Simulation summary

formula, symmetry, case, method, remark, result, expt.
Al₂CoSeO₈, "Cmmm, orthorhombic", -, DFT-r2SCAN, -, largest on-site spin moment 0.714 Bohr magnetons, -
CdMnSe2, R3m, -, PBEsol+U, not the ground state, largest on-site spin moment 4.398 Bohr magnetons, -
FeCl₂, "P2₁, monoclinic", -, HISS, not the ground state, largest on-site spin moment 3.712 Bohr magnetons, "FeCl2 (R-3m): ordered moment 4.2 μB (for Fe, 4.2 K)"
MnMg₂IBr₅, "Cm, monoclinic", opposite spins on successive (010) layers, r2SCAN+rVV10, -, largest on-site spin moment 4.593 Bohr magnetons; E − EFM (FM-initialized reference) 0.22 meV per Mn atom, -
Ga₄Zr₂Er, "I4/mmm, tetragonal", -, DFT-r2SCAN, -, largest on-site spin moment 2.876 Bohr magnetons, -
SnB2VO6, R-3, -, DFT-r2SCAN, -, largest on-site spin moment 1.063 Bohr magnetons, -
C₄H₁₂Br₄FeP, "F4̄3m, cubic", external pressure of 2 GPa, LDA+U, -, largest on-site spin moment 4.001 Bohr magnetons, -
FeCaAs₂O₆, "R3, rhombohedral", -, PBEsol+SOC, -, largest on-site spin moment 3.855 Bohr magnetons; largest single-atom μ_orb (magnitude) 0.017 Bohr magnetons, -
NpF₃, "P6₃/m, hexagonal", -, PBEsol+U, -, largest on-site spin moment 3.487 Bohr magnetons, -
spinel CoCr2O4, Fd-3m, -, DFT-PBEsol, not the ground state, largest on-site spin moment 2.829 Bohr magnetons, -
CoCdF₅, "Immm, orthorhombic", under +1.2% shear between [010] and [001], DFT-r2SCAN, -, largest on-site spin moment 3.263 Bohr magnetons; total energy per atom referenced to zero strain -0.589 meV atom⁻¹; shear stress σs -0.129 GPa, -
Pb₄Mn, "Fmmm, orthorhombic", ε_biax = +2% in the (001) plane, SOGGA, not the ground state, largest on-site spin moment 3.585 Bohr magnetons, -
MnCu₂AgSe₄, "Ama2, orthorhombic", -, DFT-HSE06, -, largest on-site spin moment 4.117 Bohr magnetons, -
Sc2TiSbO6, R3, -, DFT-PBEsol, -, largest on-site spin moment 0.263 Bohr magnetons, -
O, "P4₂/mnm, tetragonal", external pressure of 6 GPa, rev-vdW-DF2, -, largest on-site spin moment 0.806 Bohr magnetons, -
CrTlO₂Cl₂, "Pmm2, orthorhombic", opposite spins on successive (001) layers, PBE0, -, largest on-site spin moment 2.669 Bohr magnetons, -
InRuCaBaO₆, "F4̄3m, cubic", -, DFT-HSE06, not the ground state, largest on-site spin moment 1.829 Bohr magnetons, -
Cu₃As₂O₈, "P1̄, triclinic", uniaxially strained by -2.25% along [100], DFT-HSE06, not the ground state, largest on-site spin moment 0.788 Bohr magnetons; total energy per atom referenced to zero strain 1.728 meV atom⁻¹; tension-positive uniaxial stress -1.950 GPa, -
Cr₂OSBr₂, "Pmmn, orthorhombic", external pressure of 1.5 GPa, DFT (LDA), -, largest on-site spin moment 3.254 Bohr magnetons, -
Co₂PtSc, "P4/mmm, tetragonal", spin spiral with a rotation angle of 90°, DFT-HSE06, -, largest on-site spin moment 1.782 Bohr magnetons, -
FeCs₃O₄, "I4/mmm, tetragonal", -, SCAN+rVV10, -, largest on-site spin moment 3.022 Bohr magnetons, -
EuLi₂GeS₄, "I4̄2m, tetragonal", -, DFT-r2SCAN, -, largest on-site spin moment 6.544 Bohr magnetons, -
C₆H₁₆CoN₁₀O₈, "P1̄, triclinic", -, HSE06+D3, -, largest on-site spin moment 2.755 Bohr magnetons, -
NpIn3, Pm-3m, -, TASK, -, largest on-site spin moment 4.336 Bohr magnetons, "ordered moment 1.5 μB (for Np, 4 K, Mössbauer spectroscopy)"
MoGd₂O₆, "I4̄2m, tetragonal", external pressure of 8 GPa, DFT-PBEsol, -, largest on-site spin moment 6.777 Bohr magnetons, -
OsCl₄, "Cmmm, orthorhombic", -, BEEF-vdW, -, largest on-site spin moment 1.364 Bohr magnetons, -
RhSeSO₈, "Cm, monoclinic", -, B3LYP, -, largest on-site spin moment 0.538 Bohr magnetons, -
Ag₃CeSb₂, "P3̄m1, trigonal", -, r2SCAN+SOC, -, largest on-site spin moment 0.966 Bohr magnetons; largest single-atom μ_orb (magnitude) 0.211 Bohr magnetons, -
Y2MnZrS6, R3, +0.8% biaxial strain in the (10-10) plane, DFT-r2SCAN, -, largest on-site spin moment 4.418 Bohr magnetons; total energy per atom referenced to zero strain 0.879 meV atom⁻¹; direction-averaged in-plane stress σip (positive for tension) 0.799 GPa, -
InCr₄Te₈, "F4̄3m, cubic", spin arrangement: tetrahedral, DFT-HSE06, -, largest on-site spin moment 3.176 Bohr magnetons, -
In₄Ti₇, "R3̄m, rhombohedral", "[0001] axis strained by +1%, remaining dimensions unchanged", BEEF-vdW, doubtful, largest on-site spin moment 0.627 Bohr magnetons, -
Mn₃VNb₂, "P6₃/mmc, hexagonal", spin-parallel state, rev-vdW-DF2+SOC, doubtful, largest on-site spin moment 0.279 Bohr magnetons, -